Calculated properties

We ran GGA-PBEsol on rock-salt silver(I) chloride (Fm-3m, #225) (under an applied pressure of 2 GPa) (remark: without LO-TO splitting) and found that its maximum zone-center phonon frequency (no LO-TO splitting) is 132 1/cm. Experiment gives AgCl (Fm-3m) at ambient pressure a highest zone-centre phonon of 119 cm⁻¹ (25 K, far-infrared reflection). When 4H-elemental silver (P6<sub>3</sub>/mmc, #194) (under an applied pressure of 2.5 GPa) is calculated with MACE-MPA-0 (machine-learned potential), the volume per atom is 17.5 A^3/atom. Experiment gives Ag (P63/mmc) at ambient pressure a volume of 18.04 Å³/atom (diffraction). We ran PET-OMAD-S (machine-learned potential) on zinc-blende Si<sub>0.5</sub>Ge<sub>0.5</sub> (F-43m, #216) and found that its volume per atom is 21.2 A^3/atom. We ran WC on tetragonal AsB<sub>3</sub>N<sub>2</sub> (I-4m2, #119) ((001) plane strained biaxially by -1.6%) and found that its calculated bandgap is 0.31 eV. When GaInAs2 (I-42d) is calculated with HSE03, the calculated smallest direct gap is 0.689 eV. Experimentally, Ga0.5In0.5As (alloy, F-43m) has a band gap of 0.72 eV (polycrystal, 300 K, direct, n = 5e16 to 2.5e18 cm-3, photoconductivity). When D019 InTi<sub>3</sub> is calculated with GGA-PBEsol, the enthalpy of formation is -0.17 eV per atom. We ran TPSS on rock-salt lanthanum phosphide (Fm-3m, #225) and found that its volume per atom is 27.7 A^3/atom. When LaP (Fm-3m) is measured, the volume is 27.34 Å³/atom (diffraction). When tetragonal ordered InP<sub>0.5</sub>As<sub>0.5</sub> (I-42d, #122) is calculated with PET-OMAD-S (machine-learned potential), the enthalpy of formation is -0.20 eV per atom. We ran GGA-PBEsol on W2Mo (I4/mmm) (remark: without LO-TO splitting) and found that its maximum zone-center phonon frequency (no LO-TO splitting) is 247 1/cm. When K2CaMgF6 (Fm-3m) is calculated with DFT-LDA (remark: doubtful: it includes the strain energy of another functional's geometry), the enthalpy of formation is -3.54 eV per atom. We ran r²SCAN on antifluorite lithium selenide and found that its volume per atom is 18.1 A^3/atom. In experiments on it, the volume is 18.05 Å³/atom (diffraction). When rock-salt SrS (Fm-3m) is calculated with revPBE, the electron band mass is 0.44 m0. When tetragonal ordered Ta<sub>0.5</sub>Nb<sub>0.5</sub>P (P4/mmm, #123) is calculated with r2SCAN+SOC (remark: doubtful), the Fermi-surface average of v<sub>F</sub> is 6.489 10⁵ m/s. We ran GGA-PBEsol on iridium and found that its electronic DOS in a window of about ±0.4 eV centered on the Fermi energy is 0.943 states/eV per atom, its VRH shear modulus G is 243.1 GPa, its Young's modulus E in the Hill approximation is 604.2 GPa, its elastic modulus C<sub>11</sub> is 649.1 GPa, its elastic modulus C<sub>12</sub> is 262.4 GPa and its elastic modulus C<sub>44</sub> is 283.3 GPa. Experiment gives it a shear modulus of 209.6 GPa (polycrystal, 293 K), a Young's modulus of 528 GPa (fcc, 293 K), a C11 of 599.47 GPa (single crystal, 298 K), a C12 of 242 GPa (single crystal, 300 K) and a C44 of 270 GPa (0 K). We ran GW (G₀W₀@PBE) on gallium(III) phosphide and found that its calculated smallest direct gap is 2.674 eV. As measured, it has a smallest direct gap of 2.77 eV (E0 transition). When SnGeO4 (I41/a) is calculated with HSE06@PBE, the calculated smallest direct gap is 2.974 eV. We ran GGA-PBEsol on Ta2VCN2 (Amm2) and found that its electronic DOS in a window of about ±0.2 eV centered on the Fermi energy is 0.206 states/eV per atom, its VRH shear modulus G is 174.2 GPa, its Young's modulus E in the Hill approximation is 440.4 GPa, its Drude plasma energy ħω_p averaged over directions is 3.535 eV, its bulk resistivity × MFP, directional mean is 20.45 10⁻¹⁶ Ω m² and its Poisson's ratio (Voigt–Reuss–Hill average) is 0.264. When hcp yttrium is calculated with GGA-PBEsol, the Debye characteristic temperature from elastic data is 249.5 K. Measurements on it find a Debye temperature of 214 K (hexagonal). When LiTiO2 (I41/amd) (on the lattice of LiInO2) is calculated with GGA-PBE, the magnetic moment is 0.25 μ_B/atom. When rock-salt potassium bromide is calculated with GW (G₀W₀@PBE), the calculated bandgap is 7.09 eV. Experimentally, it has a band gap of 7.6 eV. We ran PET-MAD-S 1.6 (machine-learned potential) on AlCNb<sub>2</sub> MAX phase (P6<sub>3</sub>/mmc, #194) and found that its volume per atom is 14.5 A^3/atom. When cubic Laves phase V<sub>2</sub>Zr is calculated with PET-OMAD-S (machine-learned potential), the volume per atom is 15.9 A^3/atom. In the lab, V2Zr (Fd-3m) shows a volume of 17.15 Å³/atom (diffraction). We ran PET-OMAD-S (machine-learned potential) on cubic Ca<sub>3</sub>PbTe<sub>4</sub> (Pm-3m, #221) and found that its B<sub>0</sub> is 40 GPa. When CSnTi<sub>2</sub> MAX phase is calculated with PET-MAD-S 1.6 (machine-learned potential), the enthalpy of formation is -0.84 eV per atom.